DFT results

Task: estimate the TM result for B3As2Sb (#44) (-1.5% [010] uniaxial strain).
Answer: theoretical minimum vertical band gap 1.240 eV

Q: What does r2SCAN give for WSiO4 (I41md)?
A: The D_calc is 8.121 g/cm^3, the mean nearest-neighbour (NN) spacing is 1.787 Å, the lattice parameter along the a axis is 6.110 Å, the unit cell dimension c is 6.045 Å and the average nearest-neighbor distance at the 6-coordinate Si site is 1.803 Å.

Task: estimate the r2SCAN result for Ga3Al3P2As4 (P3m1).
Answer: theoretical band gap 1.44 eV

Task: estimate the r2SCAN result for SrO2 (Immm) (+1% uniaxial strain along [100]).
Answer: theoretical minimum vertical band gap 2.749 eV

Q: What does PBEsol give for SrCa2Zn2Ga2 (R-3m)?
A: The N(E) within ~0.2 eV of E_F is 0.400 states/eV per atom, the shear modulus (VRH average) is 26.14 GPa, the Hill Young's modulus E_H is 62.70 GPa, the elastic modulus C11 is 93.22 GPa, the elastic modulus C12 is 20.82 GPa and the elastic modulus C13 is 22.11 GPa.

Task: estimate the GFN1-xTB (tight binding) result for SnGe (F-43m) (+4.5% biaxial strain in the (001) plane, other dimensions held).
Answer: E_strained − E_unstrained 45.43 meV per atom and mean in-plane stress σ_∥ (positive = tensile) 5.196 GPa

Q: What does evGW@r²SCAN give for Ba2InO3F (#129) ((001) biaxial strain, ε = +2%)?
A: The theoretical band gap is 4.15 eV.
Experiment gives unstrained Ba2InO3F (P4/nmm) a band gap of 4.28 eV (powder, diffuse reflectance).

Q: What does PBEsol give for 211 MAX phase Ta2AlC ((11-20) biaxial strain, ε = -1%)?
A: The theoretical band gap is 0.00 eV.
In the lab, unstrained Ta2AlC (211 MAX phase, P63/mmc) shows a band gap of 0 eV (a metal, no gap).

Q: What does Stillinger-Weber (force field) give for Hg5SeTe4 (#82)?
A: The volume per atom is 32.5 Å3/atom.

Q: What does r2SCAN give for TiRu2Al3 (Pm)?
A: The N(E) within ~0.2 eV of E_F is 0.386 states/eV per atom, the intraband plasma frequency ω_p (isotropic average) is 2.890 eV and the direction-averaged ρλ is 24.56 10⁻¹⁶ Ω m².

Task: estimate the r2SCAN result for ZnPbAsSb (#9) (lattice fixed to that of ZnSnAsSb).
Answer: N(E) within ~0.2 eV of E_F 0.051 states/eV per atom

Q: What does HISS give for SrFeCoSi2 (#119)?
A: The volume per atom is 16.7 Å3/atom.

Task: estimate the PBEsol result for SnNb2O6 (C2/c) (remark: without LO-TO splitting).
Answer: highest Γ-point phonon frequency 879 1/cm

Q: What does HSE06 give for NiAsSe (#31)?
A: The theoretical band gap is 0.00 eV.

Q: What does MS-PBEl give for RbKNaP (#186)?
A: The volume per atom is 34.0 Å3/atom.

Q: What does AM05 give for Ca3CuAl3Ge2 (#189)?
A: The formation enthalpy is -0.46 eV/atom.

Task: estimate the HISS result for VMo5 (#65) (remark: doubtful: the k-mesh, or the interpolation on it, may be too coarse).
Answer: N(E) within ~0.2 eV of E_F 0.399 states/eV per atom

Task: estimate the HSE06 result for NbRuRhPt (Pmmm) (remark: doubtful: it includes the strain energy of another functional's geometry).
Answer: formation enthalpy -0.67 eV/atom

Q: What does PBEsol+DMFT give for VMnAl2 (#216) (-1% [110] uniaxial strain)?
A: The theoretical band gap is 0.24 eV.

Q: What does HSE06 give for ZrMg2Ga (#139)?
A: The elastic modulus C44 is 27.47 GPa.

Q: What does MACE-MPA-0 (machine-learned potential) give for Pt2PdAl (#69)?
A: The B_0 is 190 GPa.

Task: estimate the PBEsol result for Ba2BiSb2 (#71) (remark: without LO-TO splitting).
Answer: highest Γ-point phonon frequency 126 1/cm

Q: What does GFN1-xTB (tight binding) give for GaAl2P3 (#21)?
A: The volume per atom is 21.8 Å3/atom.

Task: estimate the r2SCAN result for Ti3Nb3Al2C4 (#164).
Answer: 300 K lattice-scattering resistivity in the basal plane 27.87 μΩ-cm, phonon contribution to the c-axis resistivity at 300 K 223.5 μΩ-cm, electron-phonon mass enhancement parameter λ 0.314 and electron mean free path at 300 K 7.902 nm